Calculations on orthorhombic Ni₂FeMn (Pmmm, No. 47) with PET-OMat-S (machine-learned potential) (remark: doubtful: it relaxed to a cell whose proportions differ from the given one's by over 8%) yield a bulk modulus B0 of 127 GPa. Calculations on orthorhombic NiPdSi₂ (Pmc2₁, No. 26) (ε_[001] = -1%, uniaxial) with PBEsol yield a d_max from Pd to its first coordination shell of 2.776 Å and an average transverse strain of 0.320 %. Calculations on monoclinic ordered Ta₀.₅Nb₀.₅Al₃ (C2/m, No. 12) with r2SCAN yield a V/N of 15.7 A^3/atom. With GFN1-xTB (tight binding), we obtain for trigonal TaSi₃C₄ (P3m1, No. 156) ([112̄0] axis strained by +3%, remaining dimensions unchanged) a DOS within ~0.4 eV of EF of 0.262 states/eV per atom. Calculations on Pb4Se3Te (Imm2) with LDA yield a V/N of 35.1 A^3/atom. With PBEsol, we obtain for cubic GaAuScY (P4̄3m, No. 215) a V/N of 20.5 A^3/atom. Calculations on monoclinic TaGaAs₂Br₂ (Pm, No. 6) (at a pressure of 1 GPa) with PBE+D3(BJ) yield a unit-cell edge length a of 5.772 Å, a lattice parameter b of 3.573 Å, a cell length c of 6.499 Å, a ρ of 6.962 g cm⁻³ and a nearest-neighbor distance averaged over all atoms of 2.584 Å. Calculations on rhombohedral Si₂HfMo₂N₅ (R3m, No. 160) with PBEsol yield a DOS within ~0.2 eV of EF of 0.340 states/eV per atom. Calculations on tetragonal ordered CsBr₀.₅I₀.₅ (P4/mmm, No. 123) (under biaxial strain of -1.5% in the (001) plane, other dimensions fixed) with MACE-MPA-0 (machine-learned potential) yield a total energy per atom referenced to zero strain of 1.840 meV per atom and a mean biaxial stress (tension positive) of -0.441 GPa. Calculations on cubic ordered Sn₀.₃₇₅Si₀.₆₂₅ (P4̄3m, No. 215) with LDA (remark: doubtful) yield a me* of 0.17 mₑ. With PBE+U, we obtain for Sr3Fe2MoO9 (C2/m) a net magnetization of 0.33 μ_B/atom. Calculations on monoclinic V₂CaF₁₀ (C2, No. 5) with PBE+U yield a unit-cell edge length a of 9.092 Å, a lattice parameter b of 6.639 Å, a cell length c of 7.701 Å and a cell angle beta (conventional cell) of 115.6 degrees. Calculations on tetragonal ZnCdMg₂O₄ (P4mm, No. 99) with PW91 yield a me* of 0.25 mₑ. With LDA, we obtain for cubic perovskite PTO a V/N of 11.7 A^3/atom. In experiments on PbTiO3 (P4mm), the volume is 12.66 Å³/atom (90 K, diffraction). With HSE06@PBE, we obtain for trigonal Zr₂HfS₅Se (P3m1, No. 156) a calculated band gap of 1.19 eV. Calculations on trigonal Ni₂CoSi₆ (P3̄m1, No. 164) (ε_[0001] = -1.2%, uniaxial) with PBEsol yield an average transverse strain of 0.260 %. Calculations on monoclinic Ga₇InSe₄S₄ (Cm, No. 8) (ε_[010] = +1%, uniaxial) with PBE+D3(BJ) yield a d_max from Se to its first coordination shell of 2.611 Å and an average transverse strain of -0.218 %. With SevenNet-l3i5 (machine-learned potential), we obtain for rhombohedral Bi₇Pt₄Sb (R3, No. 146) a V/N of 26.2 A^3/atom. Calculations on cubic CoZn (Pm3̄m, No. 221) with r2SCAN yield a DOS within ~0.2 eV of EF of 1.542 states/eV per atom, a mean Fermi velocity ⟨vF⟩ of 2.602 10⁵ m/s, a spin polarization around the Fermi energy of -74.47 % and a maximum local spin moment of 1.306 Bohr magnetons. Calculations on orthorhombic ZnFe₃Na₄As₄ (Pmm2, No. 25) (ε_[100] = +1%, uniaxial) with PBE yield a V/N of 19.1 A^3/atom. With PBE, we obtain for tetragonal germanium (Ge) (P4₃2₁2, No. 96) (remark: without LO-TO splitting) a highest optical phonon frequency at Γ of 269 cm-1. Measurements on Ge (diamond type, Fd-3m) find a highest zone-centre phonon of 301 cm⁻¹ (Raman scattering). With SevenNet-0 (machine-learned potential), we obtain for hexagonal InCd₂AlO₅ (P6₃/mmc, No. 194) (remark: doubtful: the cell is unstable against strain in DFT) an elastic constant C11 of 133.4 GPa, an elastic constant C12 of 174.1 GPa, an elastic constant C13 of 82.25 GPa, an elastic constant C33 of 197.1 GPa and an elastic constant C44 of 27.10 GPa. With LDA, we obtain for ZnGaAlO4 (Imma) (+4.5% biaxial strain in the (100) plane) a total energy per atom referenced to zero strain of 47.55 meV per atom and a mean biaxial stress (tension positive) of 16.63 GPa. Calculations on monoclinic Ta₂HfCaO₈ (P2, No. 3) (ε_[001] = -0.8%, uniaxial) with optB88-vdW yield a calculated minimum direct energy gap of 4.053 eV.